First-principles data

| compound | symmetry | theory | result | expt. |
|---|---|---|---|---|
| InPt4Dy | F-43m, #216 | PBE | calculated density 15.75 g/cm^3; decomposition energy (negative if stable) 39 meV/atom; density of states at the Fermi level 0.61 per eV per atom | - |
| PbFCl-type SmOCl | - | r2SCAN+rVV10 | average volume per atom 17.6 Å^3/atom | volume 17.76 Å³/atom (diffraction) |